DFT results

CsCl-type SmCd (Pm3̄m) by DFT-r2SCAN => computed band gap 0.00 eV
BaCaSn₂O₆ (Fm3̄m) by r2SCAN+D3(BJ) => volume 13.5 Å³ per atom
SnZnSSe (R3m), 2D form, 1 layer by rVV10 (remark: doubtful) => electron affinity 4.03 eV
Ta₂NbSe₂Te₄ (Cm), neutral Se antisite on the Ta site (6-fold site), 27-atom cell, from the pure elements by PBE+D3(BJ) => defect formation energy 2.29 eV
ScLaBiFeO₆ (R3), neutral O vacancy defect (4-fold site), 30-atom cell, from the pure elements by r2SCAN+rVV10 (remark: not the ground state; doubtful: it includes the strain energy of another functional's geometry) => defect formation energy 5.01 eV
NbVN₂ (P6̄m2), Zr atom occupying a Nb lattice site, 25% Zr by DFT-PBE (remark: doubtful) => density of states within about 0.4 eV of the Fermi level 0.306 states/eV per atom
As₂Si₃O₉ (P6₃/m), 2D form, 1 layer by PBE+D3(BJ) => electron affinity 1.50 eV
SrSbSe2F (P4/nmm), sheet, 1 layer by PBE+D3(BJ) (remark: doubtful: the gap is so narrow that the bands may be crossed or inverted) => computed band gap 0.03 eV
rock-salt AgCl (Fm-3m) by DFT-r2SCAN (remark: doubtful: it includes the strain energy of another functional's geometry) => energy of formation -0.62 eV per atom [measured: formation enthalpy = -127 kJ/mol, or -0.6581 eV/atom (cubic, 298 K)]
InAlPSb (R3m), (11-20) surface, 6.3 Å film by DFT-PBEsol => surface energy 0.50 J/m²
YScN₂ (P4/nmm) by DFT-PBE => lowest optical phonon at the zone centre (negative if imaginary) 119.3 cm⁻¹
Pb₂AlGa₃O₈ (P1) by DFT-PBEsol => volume 14.8 Å³ per atom
MgCdZn₃Se₅ (Imm2), (100) slab, 6.1 Å film by PET-OMat-S (machine-learned potential) => surface energy 0.34 J/m²
SnGeO4 (Cmmm), (010) surface, 13.1 Å film by DFT-PBEsol => ionization potential 7.48 eV
Cr₂MoS₆ (C2/m) by PBE+D3(BJ) => mean spacing of the layers 5.502 Å
LiCrAsBr (P3m1), neutral Cr antisite on the Li site, 36-atom cell, from the pure elements by PET-OMat-S (machine-learned potential) => defect formation energy 2.17 eV
NiZnSn₂ (P3̄m1) by DFT-PBEsol => energy of formation -0.19 eV per atom
CoAl (C2/m), (001) slab, 15.5 Å film by DFT-PBEsol => mean distance to the nearest neighbour 2.445 Å, distance between the film's outermost nuclei 14.06 Å, shortest distance between two atoms 2.440 Å
In₂GaAlSb₄ (Cm) by DFT (LDA) => energy of mixing from Ga3AlSb4 and In3AlSb4 in the Cm structure 3.667 meV/atom
TaWSi₄ (Cmmm), (010) slab, 4.0 Å film by DFT-PBE => work function 4.60 eV
ordered Mg₀.₅Zn₀.₅O (R3̄m), (112̄0) slab, 4.6 Å film by DFT-HSE06 => computed smallest direct gap 1.651 eV [measured: Mg0.5Zn0.5O (alloy, P63mc): band gap = 4.5 eV (film)]
Li2ZnSi3 (P3m1), (11-20) surface, 8.1 Å film by PET-OMat-S (machine-learned potential) => surface energy 0.79 J/m²
HfTaC₂ (R3̄m), (112̄0) slab, 4.8 Å film by DFT-r2SCAN => work function 3.76 eV
cubic diamond (C) by DFT-r2SCAN => computed band gap 4.34 eV [measured: band gap = 5.3 eV (diamond, 300 K)]
AsPTe3, neutral Te-on-P antisite in a sheet, 30-atom cell, from the pure elements by DFT (LDA) (remark: doubtful) => defect formation energy 0.77 eV
Ga2SeS (Cm) by PBE+D3(BJ) => volume 23.0 Å³ per atom
ordered MoSe₁.₅Te₀.₅ (Pmc2₁) by PET-MAD-S 1.6+D3(BJ) (machine-learned potential) => shear modulus (Hill average) 34.39 GPa, Young's modulus (Hill average) 81.09 GPa, Poisson's ratio (Hill average) 0.179
LaB₆ (Pm3̄m), (110) slab, 11.7 Å film by r2SCAN+D3(BJ) => work function 4.97 eV [measured: work function = 2.5 eV (single crystal, (110) face)]
zincblende GaSb by PET-OMat-S (machine-learned potential) => volume 30.0 Å³ per atom
wurtzite MgTe, (112̄0) slab, 20.5 Å film by DFT-r2SCAN => ionization potential 6.20 eV
KRbSn₂O₃ (R3̄m), neutral Sn vacancy defect, 28-atom cell by DFT-r2SCAN (remark: doubtful: the moment doesn't fit the electron count, so bands are partly filled on this k-mesh) => net spin moment of the cell 1.05 μB, largest spin moment on one atom 0.074 μB
ordered Hf₀.₅Zr₀.₅C (R3̄m), (112̄0) slab, 9.9 Å film by PET-MAD-S 1.6 (machine-learned potential) => surface energy 3.60 J/m²